Ni5PtSi3 (space group Amm2) by LDA => electronic DOS in a window of about ±0.4 eV centered on the Fermi energy 0.303 states/eV per atom
lead tin oxide (PbSn3O4) (space group P4mm, #99), 2D sheet, number of layers: 1 by LDA (remark: doubtful) => E_vac − E_VBM 4.68 eV
1T-platinum(IV) selenide, 2D sheet, number of layers: 1 by LDA => E_vac − E_VBM 5.83 eV
HfSnGe2O8 (space group C2, #5), neutral germanium vacancy (site 1 of 2), 24-atom supercell, elemental reference states by r²SCAN => E_f 10.65 eV
WMo2 (space group P-3m1), (0001) surface, 13.6 Å film by r2SCAN+rVV10 => electronic DOS in a window of about ±0.2 eV centered on the Fermi energy 0.786 states/eV per atom
intermetallic HfTi2Fe (space group P4/mmm, #123), (110)-oriented surface, 8.4 Å slab by WC (remark: doubtful) => electronic DOS in a window of about ±0.2 eV centered on the Fermi energy 1.014 states/eV per atom
ordered Ga0.2Al0.8As0.2Sb0.8 (space group P1, #1), (010)-oriented surface, 4.3 Å slab by HSE06@PBE => E_vac − E_VBM 5.54 eV
Zn3S2Se (space group P3m1, #156), chlorine atom occupying a sulfur lattice site (site 2 of 2), 1/8 substitution by GGA-PBE => computed width of the largest electronic gap close to EF 1.668 eV, computed ε(lowest unoccupied) − ε(highest occupied) 0.000 eV
cadmium mercury telluride (Cd2HgTe3) (space group P3m1, #156), gallium atom occupying a cadmium lattice site (site 2 of 2), Ga doping level: 12.5% by GGA-PBEsol => computed ε(lowest unoccupied) − ε(highest occupied) 0.000 eV
Sn3CSi8 (space group C222, #21) by PET-OMat-S (machine-learned potential) => modulus of rigidity (Hill average) 42.42 GPa, Young's modulus E in the Hill approximation 107.6 GPa, maximum zone-centre phonon frequency ω_max of the modelled cell 606.7 1/cm, SnSi2–CSi2 mixing energy (I41/amd endmembers as reference) 73.30 meV per atom
Cd2SeS (space group P4/mmm) by r2SCAN+D4 => modulus of rigidity (Hill average) 37.30 GPa, Young's modulus E in the Hill approximation 96.62 GPa, Voigt-Reuss-Hill Poisson ratio ν_VRH 0.295, polycrystalline longitudinal sound velocity 4.448 km s⁻¹, transverse acoustic velocity vT in polycrystalline form 2.398 km s⁻¹, θD from elastic constants 286.6 K
LiSbSe2 (space group P4/nmm, #129) by PBE+D3 (remark: without LO-TO splitting) => highest-frequency Γ mode without LO–TO splitting 251 1/cm
Pb2SnS2Se (space group P3m1), under +1% of biaxial strain in the (0001) plane by HSE06@PBE => computed width of the largest electronic gap close to EF 0.473 eV, computed ε(lowest unoccupied) − ε(highest occupied) 0.473 eV
ordered Hf0.25Zr0.75S2 (space group P1, #1) by GGA-PBEsol => volumetric mass density 5.064 g/cm³, average nearest-neighbour interatomic distance 2.512 angstrom, lattice parameter a 6.005 angstrom, lattice parameter b 6.082 angstrom, lattice constant c 6.362 angstrom, mean interatomic distance between zirconium and its 7 nearest neighbouring atoms 2.604 angstrom
ordered Ba0.5Ca0.5Si2 (space group C222_1, #20) by GGA-PBE (remark: doubtful: it includes the strain energy of another functional's geometry) => ΔHf -0.39 eV atom⁻¹
Ta2NbC3 (space group P-62m) by GGA-PBEsol => ΔHf -0.16 eV atom⁻¹
K2Na2AsCl (space group Pmn21) by GGA-PBEsol => atomic volume 29.5 Å^3/atom
intermetallic TlIn (space group R-3m, #166), silver atom occupying a thallium lattice site, 1/16 substitution by LAK (remark: doubtful) => electronic DOS in a window of about ±0.4 eV centered on the Fermi energy 0.608 states/eV per atom
demicheleite-(I) (bismuth thioiodide), phosphorus atom occupying a sulfur lattice site, 1/8 substitution by PBE+D3 (remark: doubtful: it includes the strain energy of another functional's geometry) => substitution energy 2.08 eV
elemental lithium, slab model of the (0001) surface, t ≈ 10 Å, outermost Li atoms replaced with Ag by LDA => electronic DOS in a window of about ±0.2 eV centered on the Fermi energy 0.352 states/eV per atom
Au (space group Fm-3m) by r²SCAN => bulk modulus B0 153 GPa [lab value: bulk modulus 171 GPa]
cadmium manganese chloride (CdMnCl4) (space group P2/m, #10), 2D sheet, number of layers: 1 by HSE => net spin moment 0.83 Bohr magnetons per atom
intermetallic LiGd3Ag4 (space group Im-3m, #229) by WC (remark: doubtful: it includes the strain energy of another functional's geometry) => GdAg–LiAg mixing energy (Pm-3m endmembers as reference) 60.22 meV per atom
ordered W0.5Mo0.5O3 (space group P4cc, #103) by r²SCAN => computed width of the largest electronic gap close to EF 1.103 eV, computed ε(lowest unoccupied) − ε(highest occupied) 1.103 eV
rhenium nitride (Re3N) (space group P-6m2, #187), (11-20)-oriented surface, 4.2 Å slab by GGA-PBEsol => surface energy γ 3.99 J/m²
molybdenum rhenium selenide (MoReSe4) (space group Cm, #8), 2D sheet, 2 ML by optB88-vdW => computed band gap 0.00 eV
ruthenium palladium silicide (RuPdSi4) (space group R-3m, #166), (11-20)-oriented surface, 6.0 Å slab by GGA-PBE => work function φ 4.64 eV
InGaN2 (space group P3m1), (11-20) surface, 5.0 Å film by vdW-DF2 => EA 4.98 eV
SnGeSeTe (space group R3m) by MS2 => conduction-band effective mass 0.34 m₀
delta′-niobium(III) nitride by MACE-MPA-0 (machine-learned potential) => atomic volume 10.9 Å^3/atom [lab value: volume 10.55 Å³/atom (diffraction)]
ordered Hf0.4Ti0.6N (space group Immm, #71), (001)-oriented surface, 15.3 Å slab by GGA-PBE => work function φ 2.95 eV
kalsilite (KAlSiO4) (space group P6_3, #173), antimony atom occupying a silicon lattice site, 1/6 substitution by r2SCAN+rVV10 => total magnetic moment per cell 1 Bohr magnetons, maximum site-projected spin moment 0.177 Bohr magnetons